CuInO2 (No. 99) by SCAN => electronic density of states near the Fermi level (within about 0.2 eV) 0.320 states/eV per atom, average Fermi velocity 5.420 10⁵ m/s
LaScSb2O6 (No. 160) by LDA => atomic volume 17 A^3/atom
ThCr2Si2-type BaCo2As2 by AM05 => electronic density of states near the Fermi level (within about 0.2 eV) 0.792 states/eV per atom, spin polarization near the Fermi level 26.76 %, largest single-site spin moment (m_max) 0.484 μB
SiGe (P63/mmc) by GFN1-xTB (tight binding) => atomic volume 19 A^3/atom
Pb5C4Ge (R3m) by rVV10 => formation energy per atom 1.3 eV/atom
ScAlO3 perovskite (No. 62), ε_[001] = -1.5%, uniaxial by rigid-ion Morse (force field) => atomic volume 9 A^3/atom [experiment: unstrained ScAlO3 (Pnma): volume = 9.30 Å³/atom (293 K, diffraction)]
rock-salt NbC, at 10 gigapascals by GGA-PBE => atomic volume 11 A^3/atom [experiment: NbC (Fm-3m) at ambient pressure: volume = 11.16 Å³/atom (diffraction)]
Na2HgGeO4 (No. 25) by GGA-PBEsol => atomic volume 12 A^3/atom